First-principles data

Crystal  Space group  Theory  Atomic volume [Å³ per atom]  experimental value
demicheleite-(Cl) (bismuth sulfochloride)  Pnma  PET-OMat-S+D3(BJ) (machine-learned potential)  25  volume 25.33 Å³/atom (diffraction)
CdI2-type calcium iodide  -  r²SCAN+D3(BJ)  40  -
Sr₂ZnPBi  P2₁/m  N12  30  -
Cd₅Se₄Te  I4̄  PET-OMat-S (machine-learned potential)  31  -
Fe₄Co₆Ni₅Pd  P1  EAM (force field)  11  -
Pd₄SeS₇  P3m1  r²SCAN+D3(BJ)  18  -
Sc2HfRu3  P4/mmm  PBEsol  16  -
PdAgO₂  P2/m  LDA  13  -
YGa₃As₂N₂  Pmm2  r2SCAN  18  -
Zr2TiS3Se3  Cm  rVV10  24  -
Zr₃NiLiCuAl₃  P6̄2c  r2SCAN  17  -
Au₂CuSn₃  C2/m  PBEsol  21  -